Calculated properties

Compound & Space group & Case & Method & Remark & Result & experimental value \\
\hline
LiCr$_{2}$O$_{4}$ & #14 & - & r2SCAN meta-GGA & - & net magnetization 0.71 μB/atom & - \\
Sr$_{2}$NiTaO$_{6}$ & #15 & - & r2SCAN+U & the magnetic order is undecided & highest magnetic moment on any atom 1.10 Bohr magnetons; J$_{s}$ 0.00 T; lowest energy among non-FM spin configurations, referenced to FM -1 meV per magnetic atom & - \\
Bi$_{2}$CoO$_{5}$ & #36 & - & r2SCAN+U & - & highest magnetic moment on any atom 2.87 Bohr magnetons; J$_{s}$ 0.00 T; lowest energy among non-FM spin configurations, referenced to FM -266 meV per magnetic atom & - \\
Tl2C6S & R-3m & - & r2SCAN+rVV10 & - & ρ 5.33 g/cm3; energy above the convex hull of competing phases 34 meV atom⁻¹; energy of cohesion 6.11 eV per atom; D(E$_{F}$) 0.02 per eV per atom & - \\
WOF4 & I4 & - & r2SCAN+U+rVV10 & - & atomic volume 13.2 A^3/atom & WOF4 (C2/m): volume 14.86 Å³/atom (diffraction) \\
TiAg & #129 & - & r2SCAN meta-GGA & - & highest magnetic moment on any atom 0.33 Bohr magnetons; J$_{s}$ 0.07 T; absolute value of the spin polarization at E$_{F}$ 23 %; lowest energy among non-FM spin configurations, referenced to FM 0.0 meV per magnetic atom & - \\
lithium orthovanadate (Li$_{3}$VO$_{4}$) & #31 & - & HSE06 hybrid DFT & - & calculated E$_{g}$ 5.74 eV & optical gap 3.87 eV (single crystal, UV-visible transmission edge) \\
Cr$_{2}$MoN$_{4}$ & #227 & - & r2SCAN meta-GGA & - & net magnetization 0.00 μB/atom & - \\
LaRu3B2 & P6/mmm & compare: mixture & RPBE & - & V$_{RPBE}$ 13.95 A^3/atom; energy of formation E$_{f}$ at the RPBE level -0.395 eV per atom & volume 13.63 Å³/atom (diffraction) \\
magnesium polonide (MgPo) & #136 & - & HSEsol & - & atomic volume 37.7 A^3/atom & - \\
BiTh$_{2}$O$_{2}$ & #139 & - & HSE06 hybrid DFT & - & net magnetization 0.20 μB/atom & - \\
CdGaAlTe4 & Pc & - & HSE06 hybrid DFT & - & calculated lowest direct bandgap 2.35 eV & - \\
ThRhGe & #62 & - & DFT (PBEsol) & - & atomic volume 19.7 A^3/atom & - \\
LiAgCuO$_{2}$ & #12 & - & r2SCAN meta-GGA & - & atomic volume 10.9 A^3/atom & - \\
Na4MoO5 & F-43m & - & r2SCAN meta-GGA & - & ΔE$_{f}$ -1.88 eV per atom & - \\
NaCl-type barium polonide & - & - & r2SCAN+rVV10 & - & ΔE$_{f}$ -1.86 eV per atom & - \\
zirconium dibromide (ZrBr$_{2}$) & #164 & - & DFT (PBE) & - & atomic volume 28.7 A^3/atom & - \\
PbThO$_{2}$(TeO$_{3}$) & #8 & - & r2SCANh & - & atomic volume 16.8 A^3/atom & - \\
Tl₂AgGaF₆ & #225 & - & an optimally tuned hybrid with spin-orbit coupling & - & calculated E$_{g}$ 6.80 eV & - \\
Lu2ScCoC4 & Immm & - & r2SCAN meta-GGA & - & ΔE$_{f}$ -0.45 eV per atom & - \\
sodium hydrosulfide (NaHS) & #11 & - & HSE06 hybrid DFT & - & calculated E$_{g}$ 4.49 eV & - \\
LaCrTeO$_{6}$ & #163 & - & HSE06 hybrid DFT & - & calculated E$_{g}$ 4.47 eV & - \\
pyrite-type platinum diantimonide & - & - & HSE06 hybrid DFT & - & calculated lowest direct bandgap 0.31 eV & smallest direct gap 0.4 eV \\
BaFeBO₄ & #149 & - & r2SCAN+U & - & net magnetization 0.00 μB/atom & - \\
CsBaNbO4 & Cmcm & - & DFT (PBE) & - & ΔE$_{f}$ -2.64 eV per atom & - \\
SnGeSe$_{2}$ & #31 & - & r2SCAN+rVV10 & - & calculated E$_{g}$ 0.77 eV & - \\
sodium perchlorate (NaClO$_{4}$) & #63 & - & DFT (PBE) & - & calculated lowest direct bandgap 5.35 eV & - \\
lithium molybdate (Li$_{2}$MoO$_{4}$) & #4 & - & DFT (PBE) & - & atomic volume 19.2 A^3/atom & Li2MoO4 (R-3): volume 13.49 Å³/atom (150 K, diffraction) \\
spinel cobalt rhodite & - & - & r2SCAN meta-GGA & - & ΔE$_{f}$ -1.01 eV per atom & - \\
Cr$_{3}$Th$_{2}$O$_{13}$ & #155 & - & r2SCAN+U & - & atomic volume 19.7 A^3/atom & - \\
Bi$_{2}$PtO$_{2}$Br$_{4}$ & #11 & - & r2SCAN+rVV10 & - & atomic volume 22.9 A^3/atom & - \\
FeCrSeO6 & P312 & - & r2SCAN+U & - & atomic volume 9.9 A^3/atom & - \\